Simulation summary

r2SCAN meta-GGA predicts that HfTiSiGe [No. 11] ((001) biaxial strain, ε$_∥$ = +2.4%, ε$_⊥$ = 0) (remark: doubtful) has a strain-induced change in total energy of 19.24 meV per atom. DFT (PBEsol) predicts that gamma-MoC [P-6m2] has a cell volume per atom of 10.1 Å3/atom. EAM (force field) predicts that CoCu5 [P4/mmm] has a lowest ω$_{opt}$(Γ) (< 0 if imaginary) of 84.63 cm-1. HSE06+D3(BJ) gives VSn4Te10 [P-3m1] (-2% uniaxial strain along [11-20]) a magnetization M of 0.12 Bohr magnetons per atom. r2SCAN+rVV10 predicts that Sc$_2$ZnGeO$_5$ [No. 156] has a directional harmonic mean hole mass ⟨1/m$_h$*⟩⁻¹ of 2.130 m0 and a median optical transition energy E$_{med}$ of 6.706 eV. HSE06 hybrid DFT gives Cu$_2$AlGaO$_4$ [No. 187] a computed band gap E$_g$ of 2.77 eV. As measured, CuAl0.5Ga0.5O2 (alloy, R-3m) has a band gap of 2.84 eV (optical absorption). GLLB-SC predicts that Pb$_3$P$_2$Se$_6$ [No. 147] (+2% uniaxial strain parallel to [1-100]) has a computed direct band gap of 2.002 eV. PET-OMat-S (machine-learned potential) predicts that Ba4Mg8SnBiAs6 [I-42m] has a Hill shear modulus of 12.66 GPa, a Young's modulus (Voigt–Reuss–Hill average) of 34.26 GPa, a C11 of 52.73 GPa, a C12 of 36.28 GPa, a C13 of 30.06 GPa and a C33 of 52.34 GPa. DFT-LDA predicts that Zn$_2$Pb$_2$GeO$_8$ [No. 12] (keeping the Zn$_2$Sn$_2$GeO$_8$ lattice) has a CBM effective mass of 0.14 m0. DFT (PBEsol) predicts that Nb$_6$PdPt [No. 200] has a formation enthalpy of -0.30 eV per atom. rMGGAC predicts that Tl$_2$LiGaF$_6$ [No. 225] has a computed band gap E$_g$ of 4.28 eV. r2SCAN meta-GGA predicts that Pt$_2$SiGe$_2$ [No. 160] has a formation enthalpy of 0.06 eV per atom. HSE06+D3(BJ) gives Sn$_2$HfSe$_5$S [No. 8] a computed direct band gap of 1.372 eV. DFT (PBEsol) predicts that TaPd2Ni [I4/mmm] has a theoretical density of 13.42 g/cm^3, a mean nearest-neighbour (NN) spacing of 2.673 Å, a unit-cell parameter a of 3.780 Å, a unit-cell edge length c of 7.834 Å and a ⟨d⟩ from the Ni site to its 12 NNs of 2.705 Å. TPSS gives trilead tetraoxide [No. 55] a computed band gap E$_g$ of 1.06 eV. In experiments on Pb3O4 (P42/mbc), the band gap is 2.1 eV (n-type). PBEsol+D3 gives Cd$_4$Zn$_4$Se$_7$Te [No. 25] (shear strain of +4.5% between the [001] and [100] directions) a CBM effective mass of 0.07 m0. DFT (PBEsol) gives ErZrCo$_2$ [No. 225] a lowest ω$_{opt}$(Γ) (< 0 if imaginary) of 141.9 cm-1. DFT (PBEsol) predicts that CuCo3Al2 [P4/mmm] has a C13 of 154.7 GPa, a C33 of 275.5 GPa, a C44 of 154.0 GPa, a highest spin magnetic moment among all atomic sites of 0.548 Bohr magnetons, a magneto-crystalline anisotropy energy per atom (positive values indicate an easy axis) of -0.023 meV per atom and a MCA energy density (+ easy axis, − easy plane) of -0.326 MJ/m³. rVV10 gives C4H10N12O8 [C2/c] (at 1.5 GPa) a CBM effective mass of 7.56 m0. DFT (PBEsol) gives MoPt$_2$ [No. 71] (at 8 GPa) a cell volume per atom of 14.5 Å3/atom. In experiments on MoPt2 (Immm) at ambient pressure, the volume is 15.06 Å³/atom (diffraction). r2SCAN meta-GGA gives CdMgSTe [No. 119] (at 2 GPa) (remark: doubtful: the average over energy may be far from the value at the Fermi level itself, and can even change the other way) a density of states within about 0.2 eV of the Fermi energy of 0.053 states/eV per atom. DFT (PBEsol) predicts that YCrGa$_5$ [No. 123] (ferromagnetic order) has a formation enthalpy of -0.32 eV per atom. r2SCAN meta-GGA predicts that tungsten digermanide [No. 70] has a density of states within about 0.2 eV of the Fermi energy of 0.434 states/eV per atom. DFT (PBEsol) predicts that Rb2CsNbO4 [I-42m] (+3% shear strain between [001] and [100]) has a CBM effective mass of 0.52 m0.